Calculated properties

We ran PET-OMAD-S (machine-learned potential) on the indium gallium antimonide In4Ga3Sb7 [R3m, no. 160] (R3m order with 29% unlike pairs) and found that its shear modulus (Hill average) is 22.39 GPa, its Young's modulus (Hill average) is 57.53 GPa, its elastic constant C11 is 77.85 GPa, its elastic constant C12 is 28.48 GPa, its elastic constant C13 is 25.89 GPa and its elastic constant C33 is 84.18 GPa.

When the potassium lithium tantalum oxide KLiTa2O6 [Cmmm, no. 65] is calculated with SevenNet-0 (machine-learned potential), the shear modulus (Hill average) is 96.92 GPa, the Young's modulus (Hill average) is 235.0 GPa, the Poisson's ratio (Hill average) is 0.212, the longitudinal speed of sound in a polycrystal is 6.348 km/s, the transverse speed of sound in a polycrystal is 3.835 km/s and the elastic Debye temperature is 541.0 K.

When C15 ScAl2 [Fd-3m] is calculated with GGA-PBEsol, the shear modulus (Hill average) is 73.63 GPa, the Young's modulus (Hill average) is 174.6 GPa, the elastic constant C11 is 199.2 GPa, the elastic constant C12 is 39.30 GPa, the elastic constant C44 is 69.68 GPa and the Poisson's ratio (Hill average) is 0.186.

We ran SevenNet-l3i5 (machine-learned potential) on BiYO2Te [I4mm, no. 107] and found that its shear modulus (Hill average) is 26.31 GPa, its Young's modulus (Hill average) is 69.39 GPa, its elastic constant C11 is 138.8 GPa, its elastic constant C12 is 57.72 GPa, its elastic constant C13 is 33.28 GPa and its elastic constant C33 is 79.28 GPa.

We ran Tersoff (force field) on 2H-germanium and found that its shear modulus (Hill average) is 58.08 GPa, its Young's modulus (Hill average) is 138.8 GPa, its energy relative to the P43212 structure is -484.7 meV/atom, its Poisson's ratio (Hill average) is 0.195, its Vickers hardness (empirical estimate) is 8.770 GPa and its longitudinal speed of sound in a polycrystal is 5.362 km/s. In experiments on Ge (Fd-3m), the shear modulus is 54.8 GPa, the Young's modulus is 133 GPa (polycrystal, 298 K), the Poisson's ratio is 0.28, the microindentation hardness is 7.644 GPa and the longitudinal speed of sound is 5.5 km/s (single crystal).

We ran revTPSS on lead titanium oxide [Pm-3m, no. 221] (at 5 GPa) and found that its shear modulus (Hill average) is 111.1 GPa, its Young's modulus (Hill average) is 283.8 GPa, its elastic constant C11 is 376.8 GPa, its elastic constant C12 is 130.4 GPa and its elastic constant C44 is 103.7 GPa. When PbTiO3 (P4mm) at ambient pressure is measured, the Young's modulus is 81 GPa (298 K). When PbTiO3 (cubic paraelectric, Pm-3m) at ambient pressure is measured, the C11 is 234 GPa (783 K) and the C44 is 62 GPa (783 K).

When ZnFeC2O6 [R-3, no. 148] is calculated with PET-OMat-S (machine-learned potential), the shear modulus (Hill average) is 51.70 GPa, the Young's modulus (Hill average) is 133.8 GPa, the elastic constant C11 is 229.3 GPa, the elastic constant C12 is 89.44 GPa, the elastic constant C13 is 58.96 GPa and the elastic constant C33 is 140.2 GPa.

When the scandium gallium aluminum oxide Sc2GaAlO6 [R3, no. 146] (on the lattice of In2GaAlO6) is calculated with SevenNet-0+D3(BJ) (machine-learned potential), the shear modulus (Hill average) is 78.23 GPa, the Young's modulus (Hill average) is 201.5 GPa, the elastic constant C11 is 289.9 GPa, the elastic constant C12 is 121.9 GPa, the elastic constant C13 is 90.87 GPa and the elastic constant C33 is 247.1 GPa.

When β-nickel monoaluminide is calculated with EAM (force field), the shear modulus (Hill average) is 24.29 GPa, the Young's modulus (Hill average) is 67.38 GPa, the elastic constant C11 is 104.1 GPa, the elastic constant C12 is 97.24 GPa, the elastic constant C44 is 65.40 GPa and the Poisson's ratio (Hill average) is 0.387. In the lab, NiAl (Pm-3m) shows a shear modulus of 70 GPa (single crystal, aggregate average of measured single-crystal constants), a Young's modulus of 190 GPa, a C11 of 199 GPa, a C12 of 135.4 GPa (single crystal), a C44 of 116 GPa and a Poisson's ratio of 0.313 (polycrystal, 295 K).

We ran PET-OMat-S (machine-learned potential) on the Lu-Hf-Zr compound LuHf2Zr [Pmm2, no. 25] and found that its shear modulus (Hill average) is 54.15 GPa, its Young's modulus (Hill average) is 133.6 GPa, its Poisson's ratio (Hill average) is 0.233, its longitudinal speed of sound in a polycrystal is 3.788 km/s, its transverse speed of sound in a polycrystal is 2.235 km/s and its elastic Debye temperature is 256.1 K.

We ran GGA-PBE on α-quartz SiO2 [P3121] and found that its shear modulus (Hill average) is 42.04 GPa, its Young's modulus (Hill average) is 89.51 GPa, its energy relative to the P3221 structure is 0.00 meV/atom, its transverse speed of sound in a polycrystal is 4.120 km/s and its elastic Debye temperature is 562.4 K. In experiments on it, the shear modulus is 44.3 GPa (295 K, Voigt-Reuss-Hill average of measured elastic constants), the Young's modulus is 76 GPa (quartz, single crystal, whisker, along whisker axis), the transverse speed of sound is 4.09 km/s (295 K, Voigt-Reuss-Hill average of measured elastic constants) and the Debye temperature is 558 K (α-quartz, low-temperature limit).

We ran r2SCAN+SOC on Cs3P [Fm-3m] (at 2 GPa) and found that its shear modulus (Hill average) is 6.45 GPa, its Young's modulus (Hill average) is 17.79 GPa, its elastic constant C11 is 25.71 GPa, its elastic constant C12 is 24.21 GPa and its elastic constant C44 is 18.05 GPa.

When zinc-blende HfC [F-43m] is calculated with DFT-LDA, the shear modulus (Hill average) is 24.77 GPa, the Young's modulus (Hill average) is 70.92 GPa, the elastic constant C11 is 182.2 GPa, the elastic constant C12 is 168.9 GPa and the elastic constant C44 is 54.78 GPa. When HfC (B1 NaCl, Fm-3m) is measured, the shear modulus is 193 GPa. When HfC (Fm-3m) is measured, the Young's modulus is 480 GPa (ceramic).

When strontium titanium oxide [R3m, no. 160] is calculated with PET-OMAD-S (machine-learned potential) (remark: doubtful: the cell is unstable against strain in DFT), the shear modulus (Hill average) is 70.37 GPa, the Young's modulus (Hill average) is 181.6 GPa, the elastic constant C11 is 290.4 GPa, the elastic constant C12 is 94.60 GPa, the elastic constant C13 is 68.99 GPa and the elastic constant C33 is 256.6 GPa. As measured, SrTiO3 (Pm-3m) has a Young's modulus of 285 GPa. As measured, SrTiO3 (cubic perovskite, Pm-3m) has a shear modulus of 117 GPa.

We ran EAM (force field) on the Ag-Cu-Al compound Ag3Cu4Al3 [P3m1, no. 156] and found that its shear modulus (Hill average) is 31.19 GPa, its Young's modulus (Hill average) is 85.55 GPa, its elastic constant C11 is 163.6 GPa, its elastic constant C12 is 102.7 GPa, its elastic constant C13 is 77.81 GPa and its elastic constant C33 is 158.7 GPa.

We ran GFN1-xTB (tight binding) on Al4P3As [Amm2] and found that its shear modulus (Hill average) is 35.64 GPa, its Young's modulus (Hill average) is 91.37 GPa, its Poisson's ratio (Hill average) is 0.282, its Vickers hardness (empirical estimate) is 5.382 GPa, its longitudinal speed of sound in a polycrystal is 6.625 km/s and its transverse speed of sound in a polycrystal is 3.652 km/s.